Q: What does GGA-PBEsol give for half-Heusler titanium nickel tin?
A: The Voigt-Reuss-Hill Poisson ratio ν_VRH is 0.272, the polycrystalline longitudinal sound velocity is 5.652 km s⁻¹, the polycrystalline transverse sound velocity is 3.162 km s⁻¹ and the Debye temperature from elastic wave velocities is 408.7 K.
Experiment gives it a Poisson's ratio of 0.271 (half-Heusler, polycrystal, RUS) and a Debye temperature of 417 K (calorimetric, low-temperature specific heat).

Task: estimate the GGA-PBEsol result for cubic InB3N4 (P-43m, #215).
Answer: Voigt-Reuss-Hill Poisson ratio ν_VRH 0.269, empirical-model Hv 22.88 GPa, polycrystalline longitudinal sound velocity 9.526 km s⁻¹, polycrystalline transverse sound velocity 5.359 km s⁻¹ and Debye temperature from elastic wave velocities 887.7 K

Q: What does GGA-PBEsol give for FeSi-type ruthenium monosilicide?
A: The Voigt-Reuss-Hill Poisson ratio ν_VRH is 0.293, the polycrystalline longitudinal sound velocity is 6.755 km s⁻¹, the polycrystalline transverse sound velocity is 3.654 km s⁻¹ and the Debye temperature from elastic wave velocities is 517.8 K.

Task: estimate the GGA-PBEsol result for rock-salt calcium sulphide (Fm-3m, #225) ((001) plane strained biaxially by -0.75%).
Answer: Voigt-Reuss-Hill Poisson ratio ν_VRH 0.228, polycrystalline longitudinal sound velocity 6.721 km s⁻¹, polycrystalline transverse sound velocity 3.991 km s⁻¹ and Debye temperature from elastic wave velocities 469.2 K

Task: estimate the GGA-PBE result for cubic potassium hydride (Fm-3m, #225).
Answer: Voigt-Reuss-Hill Poisson ratio ν_VRH 0.196, polycrystalline longitudinal sound velocity 4.412 km s⁻¹, polycrystalline transverse sound velocity 2.714 km s⁻¹ and Debye temperature from elastic wave velocities 313.1 K

Q: What does GGA-PBEsol give for antiperovskite ZnCNi3?
A: The Voigt-Reuss-Hill Poisson ratio ν_VRH is 0.362, the polycrystalline longitudinal sound velocity is 6.152 km s⁻¹, the polycrystalline transverse sound velocity is 2.865 km s⁻¹ and the Debye temperature from elastic wave velocities is 441.2 K.

Q: What does GGA-PBEsol give for rock-salt rubidium chloride (Fm-3m, #225) (0.5 GPa)?
A: The Voigt-Reuss-Hill Poisson ratio ν_VRH is 0.301, the polycrystalline longitudinal sound velocity is 3.230 km s⁻¹, the polycrystalline transverse sound velocity is 1.724 km s⁻¹ and the Debye temperature from elastic wave velocities is 176.9 K.
In the lab, RbCl (Fm-3m) at ambient pressure shows a Debye temperature of 165 K (calorimetric, limit T to 0 K). In the lab, RbCl (cubic, Fm-3m) at ambient pressure shows a Poisson's ratio of 0.29 (293 K, polycrystal average from single-crystal data). In the lab, RbCl (rock salt, Fm-3m) at ambient pressure shows a longitudinal speed of sound of 3.07 km/s (298 K, Hill average from single-crystal stiffnesses, ultrasonic pulse) and a transverse speed of sound of 1.643 km/s (295 K, Hill average from single-crystal stiffnesses, ultrasonic pulse).

Task: estimate the GGA-PBEsol result for NaCl-type barium sulphide ((111) plane strained biaxially by -0.75%).
Answer: Voigt-Reuss-Hill Poisson ratio ν_VRH 0.269, polycrystalline longitudinal sound velocity 4.332 km s⁻¹, polycrystalline transverse sound velocity 2.435 km s⁻¹ and Debye temperature from elastic wave velocities 255.0 K

Q: What does GGA-PBEsol give for sphalerite zinc telluride (3 GPa)?
A: The Voigt-Reuss-Hill Poisson ratio ν_VRH is 0.331, the polycrystalline longitudinal sound velocity is 4.006 km s⁻¹, the polycrystalline transverse sound velocity is 2.014 km s⁻¹ and the Debye temperature from elastic wave velocities is 225.5 K.
Measurements on ZnTe (F-43m) at ambient pressure find a Poisson's ratio of 0.3 (isotropic average of measured elastic constants), a longitudinal speed of sound of 3.8 km/s (298 K) and a Debye temperature of 220 K.

Task: estimate the GGA-PBE result for NaCl-type rubidium bromide.
Answer: Voigt-Reuss-Hill Poisson ratio ν_VRH 0.274, polycrystalline longitudinal sound velocity 2.531 km s⁻¹, polycrystalline transverse sound velocity 1.413 km s⁻¹ and Debye temperature from elastic wave velocities 133.5 K
Experiment gives RbBr (Fm-3m) a Poisson's ratio of 0.267 (298.15 K), a longitudinal speed of sound of 2.587 km/s (NaCl structure, polycrystal, derived from elastic constants and density, VRH average), a transverse speed of sound of 1.382 km/s (NaCl structure, polycrystal, derived from elastic constants and density, VRH average) and a Debye temperature of 130 K (298 K, from elastic constants).

Task: estimate the GGA-PBEsol result for antifluorite potassium selenide.
Answer: Voigt-Reuss-Hill Poisson ratio ν_VRH 0.290, polycrystalline longitudinal sound velocity 3.530 km s⁻¹, polycrystalline transverse sound velocity 1.921 km s⁻¹ and Debye temperature from elastic wave velocities 192.6 K

Task: estimate the GGA-PBEsol result for antifluorite sodium selenide.
Answer: Voigt-Reuss-Hill Poisson ratio ν_VRH 0.246, polycrystalline longitudinal sound velocity 4.161 km s⁻¹, polycrystalline transverse sound velocity 2.414 km s⁻¹ and Debye temperature from elastic wave velocities 269.4 K

Task: estimate the GGA-PBEsol result for CsCl-type cesium iodide.
Answer: Voigt-Reuss-Hill Poisson ratio ν_VRH 0.244, polycrystalline longitudinal sound velocity 2.225 km s⁻¹, polycrystalline transverse sound velocity 1.295 km s⁻¹ and Debye temperature from elastic wave velocities 119.7 K
In the lab, CsI (Pm-3m) shows a Poisson's ratio of 0.27 (cubic, polycrystal, 293 K), a longitudinal speed of sound of 2.225 km/s (CsCl type, 286 K, Hill average from single-crystal constants, ultrasonic pulse), a transverse speed of sound of 1.267 km/s (CsCl structure, polycrystal, derived from elastic constants and density, VRH average) and a Debye temperature of 102 K (from measurements near half the Debye temperature).

Q: What does DFT-LDA give for rock-salt lead(II) sulfide?
A: The Voigt-Reuss-Hill Poisson ratio ν_VRH is 0.277, the polycrystalline longitudinal sound velocity is 3.728 km s⁻¹, the polycrystalline transverse sound velocity is 2.071 km s⁻¹ and the Debye temperature from elastic wave velocities is 234.6 K.
When it is measured, the Poisson's ratio is 0.276 (isotropic average of measured elastic constants), the longitudinal speed of sound is 3.649 km/s (295 K, Voigt-Reuss-Hill average of measured elastic constants), the transverse speed of sound is 1910 m/s (NaCl type) and the Debye temperature is 229 K (from elastic constants).

Task: estimate the GGA-PBEsol result for orthorhombic W2CSi (Pmm2, #25).
Answer: Voigt-Reuss-Hill Poisson ratio ν_VRH 0.333, polycrystalline longitudinal sound velocity 5.491 km s⁻¹, polycrystalline transverse sound velocity 2.750 km s⁻¹ and Debye temperature from elastic wave velocities 391.5 K

Task: estimate the GGA-PBEsol result for zinc-blende aluminum antimonide (6 GPa).
Answer: Voigt-Reuss-Hill Poisson ratio ν_VRH 0.341, polycrystalline longitudinal sound velocity 5.021 km s⁻¹, polycrystalline transverse sound velocity 2.469 km s⁻¹ and Debye temperature from elastic wave velocities 275.9 K
Measurements on AlSb (F-43m) at ambient pressure find a Poisson's ratio of 0.268 (isotropic average of measured elastic constants), a longitudinal speed of sound of 4.85 km/s (298 K), a transverse speed of sound of 2.84 km/s and a Debye temperature of 292 K.

Q: What does GGA-PBEsol give for antifluorite magnesium stannide?
A: The Voigt-Reuss-Hill Poisson ratio ν_VRH is 0.231, the polycrystalline longitudinal sound velocity is 4.768 km s⁻¹, the polycrystalline transverse sound velocity is 2.820 km s⁻¹ and the Debye temperature from elastic wave velocities is 315.8 K.
Experiment gives Mg2Sn (Fm-3m) a Debye temperature of 240 K (300 K).

Q: What does PET-OMAD-S (machine-learned potential) give for cubic barium chloride?
A: The Voigt-Reuss-Hill Poisson ratio ν_VRH is 0.374, the polycrystalline longitudinal sound velocity is 3.457 km s⁻¹, the polycrystalline transverse sound velocity is 1.551 km s⁻¹ and the Debye temperature from elastic wave velocities is 164.6 K.

Q: What does GGA-PBEsol give for C15 HfMo2?
A: The Voigt-Reuss-Hill Poisson ratio ν_VRH is 0.352, the polycrystalline longitudinal sound velocity is 5.105 km s⁻¹, the polycrystalline transverse sound velocity is 2.437 km s⁻¹ and the Debye temperature from elastic wave velocities is 314.2 K.

Task: estimate the GGA-PBEsol result for cubic cobalt diselenide.
Answer: Voigt-Reuss-Hill Poisson ratio ν_VRH 0.240, polycrystalline longitudinal sound velocity 5.579 km s⁻¹, polycrystalline transverse sound velocity 3.261 km s⁻¹ and Debye temperature from elastic wave velocities 430.0 K
Measurements on it find a Debye temperature of 345 K (calorimetric, low-temperature specific heat).

Q: What does GGA-PBEsol give for cubic molybdenum (Im-3m, #229)?
A: The Voigt-Reuss-Hill Poisson ratio ν_VRH is 0.306, the polycrystalline longitudinal sound velocity is 6.570 km s⁻¹, the polycrystalline transverse sound velocity is 3.476 km s⁻¹ and the Debye temperature from elastic wave velocities is 465.4 K.
As measured, it has a Poisson's ratio of 0.32, a longitudinal speed of sound of 6.29 km/s (293 K), a transverse speed of sound of 3.4 km/s (293 K) and a Debye temperature of 380 K (bcc, 298 K).

Q: What does PET-OMAD-S (machine-learned potential) give for zinc-blende gallium(III) nitride (F-43m, #216)?
A: The Voigt-Reuss-Hill Poisson ratio ν_VRH is 0.265, the polycrystalline longitudinal sound velocity is 7.159 km s⁻¹, the polycrystalline transverse sound velocity is 4.049 km s⁻¹ and the Debye temperature from elastic wave velocities is 596.0 K.
When GaN (P63mc) is measured, the Poisson's ratio is 0.23 (biaxial strain, survey of literature data, x-ray lattice strain), the longitudinal speed of sound is 7.8 km/s (from the single-crystal elastic constants), the transverse speed of sound is 4.44 km/s (from the single-crystal elastic constants) and the Debye temperature is 653 K (single crystal, from elastic constants, average of measured single-crystal elastic constants).

Q: What does PET-OMAD-S (machine-learned potential) give for zinc-blende gallium(III) phosphide (F-43m, #216)?
A: The Voigt-Reuss-Hill Poisson ratio ν_VRH is 0.259, the polycrystalline longitudinal sound velocity is 5.771 km s⁻¹, the polycrystalline transverse sound velocity is 3.291 km s⁻¹ and the Debye temperature from elastic wave velocities is 400.4 K.
Measurements on it find a Poisson's ratio of 0.31 (single crystal), a longitudinal speed of sound of 6.32 km/s (298 K), a transverse speed of sound of 3.75 km/s and a Debye temperature of 446 K (300 K).

Q: What does PET-OMAD-S (machine-learned potential) give for δ′-LiAl3?
A: The Voigt-Reuss-Hill Poisson ratio ν_VRH is 0.215, the polycrystalline longitudinal sound velocity is 7.115 km s⁻¹, the polycrystalline transverse sound velocity is 4.285 km s⁻¹ and the Debye temperature from elastic wave velocities is 560.0 K.